DFT results

orthorhombic SrCuO2
functional: r²SCAN
mean atomic volume: 14.2 Å³/atom

L12 Fe3Ge
functional: r²SCAN+rVV10
mean atomic volume: 12.2 Å³/atom
expt.: Fe3Ge (P63/mmc): volume = 12.21 Å³/atom (diffraction)

MnRu2Se5 (space group Cmc21)
functional: r²SCAN+rVV10
mean atomic volume: 18.5 Å³/atom

CuNiHfO4 (space group P4/nmm)
functional: r²SCAN+U
mean atomic volume: 11.1 Å³/atom

FeScGeSe5 (space group P2_1/m)
functional: r²SCAN+rVV10
mean atomic volume: 24.3 Å³/atom

CuSc3O5 (space group P-1)
functional: r²SCAN
mean atomic volume: 12.5 Å³/atom

Ti3WN6 (space group Fdd2)
functional: r²SCAN
mean atomic volume: 11.2 Å³/atom

MoTcBr7 (space group P2/c)
functional: r²SCAN+rVV10
mean atomic volume: 28.6 Å³/atom

Sr2InO3I (space group P4/nmm)
functional: r²SCAN+rVV10
mean atomic volume: 20.0 Å³/atom

Fe3Zn3As4 (space group Cm)
functional: r²SCAN+rVV10
mean atomic volume: 18.5 Å³/atom

CrMn2GeC (space group Cmcm)
functional: r²SCAN
mean atomic volume: 12.0 Å³/atom

NaPtIn2 (space group Fm-3m)
functional: r²SCAN+rVV10
mean atomic volume: 18.8 Å³/atom

FeO2 (space group P4_2/mnm)
functional: r²SCAN
mean atomic volume: 9.8 Å³/atom
expt.: FeO2 (P1): volume = 14.21 Å³/atom (diffraction)

Tm5ZrMnCo9Si2 (space group R3m), nonmagnetic calculation
functional: r²SCAN
mean atomic volume: 14.2 Å³/atom

MnInO2(BO3) (space group P2_1/c)
functional: r²SCAN+U
mean atomic volume: 10.0 Å³/atom

As2Po2Te (space group R-3m)
functional: r²SCAN+rVV10
mean atomic volume: 29.4 Å³/atom

CaMg3Nb5 (space group P4/nmm)
functional: r²SCAN
mean atomic volume: 21.6 Å³/atom

BaSe2S (space group Cmm2)
functional: r²SCAN+rVV10
mean atomic volume: 26.8 Å³/atom

Li4O(O2) (space group Fddd)
functional: r²SCAN
mean atomic volume: 8.3 Å³/atom

Sr5As2S2 (space group Pnma)
functional: r²SCAN
mean atomic volume: 31.4 Å³/atom

TbMnAsTe (space group Pmmn)
functional: r²SCAN+rVV10
mean atomic volume: 24.9 Å³/atom

HfMo2O6 (space group P21/c)
functional: r²SCAN
mean atomic volume: 11.4 Å³/atom

Sc2Mn5 (space group P1)
functional: r²SCAN
mean atomic volume: 17.0 Å³/atom

CuTaF8 (space group C2221)
functional: r²SCAN+rVV10
mean atomic volume: 13.3 Å³/atom

GdCuO3 (space group R-3c)
functional: r²SCAN+U
mean atomic volume: 10.9 Å³/atom

Al2Te2S (space group Cmc21)
functional: r²SCAN+rVV10
mean atomic volume: 28.8 Å³/atom

Ca3RuInP4 (space group P2_1/m)
functional: r²SCAN
mean atomic volume: 21.9 Å³/atom

ZnSnO (space group P3m1)
functional: r²SCAN+rVV10
mean atomic volume: 16.8 Å³/atom

LiMnC (space group P4/nmm)
functional: r²SCAN
mean atomic volume: 10.9 Å³/atom

HfMnZn2 (space group P21)
functional: r²SCAN
mean atomic volume: 15.8 Å³/atom

FeIn2SiSe6 (space group P1)
functional: r²SCAN+rVV10
mean atomic volume: 26.1 Å³/atom

Sr7LaTi6V2N16 (space group P4mm)
functional: r²SCAN
mean atomic volume: 14.3 Å³/atom